DFT results

Crystal; Space group; Functional; Result; experimental value
Co2ZnGa; I4/mmm; r2SCAN; "modulus of rigidity 87 GPa; tensile modulus 216 GPa"; -
wurtzite-stannite Cu₂MgSiSe₄; -; HSE06+D3; atomic volume 21.2 A^3/atom; volume 21.98 Å³/atom (293 K, diffraction)